Simulation summary

Calculations on Ir7Ni [Fm-3m] with PBEsol yield an average DOS within approximately ±0.2 eV of the Fermi level of 1.106 states/eV per atom, a degree of spin polarisation around EF of 2.23 %, a Voigt–Reuss–Hill shear modulus of 210.4 GPa, an isotropic Young's modulus in the Voigt–Reuss–Hill (VRH) scheme of 529.4 GPa, a C11 of 575.5 GPa and a C12 of 258.8 GPa. With LDA, we obtain for AlB2-type CrB2 [P6/mmm] (+3% biaxial strain in the (0001) plane, other dimensions held) a frequency of the lowest Γ-point optical mode (negative values denote imaginary frequencies) of 387.1 cm⁻¹. With GW (G0W0 from r²SCAN), we obtain for Tl4CdHgSi2Te8 [P-42m] an optical absorption threshold at 10 per micron of 2.026 eV, a reflectance at 589 nm of 36.08 %, a refractive index at 589 nm of 3.902, a refractive index at 193 nm of 1.497 and an imaginary part of the refractive index at 193 nm of 2.268. Calculations on SC16 GaAs [Pa-3] (+2.4% biaxial strain in the (001) plane) with GFN1-xTB (tight binding) yield an atomic volume of 22.8 Å3/atom. In experiments on unstrained GaAs (F-43m), the volume is 22.59 Å³/atom (diffraction).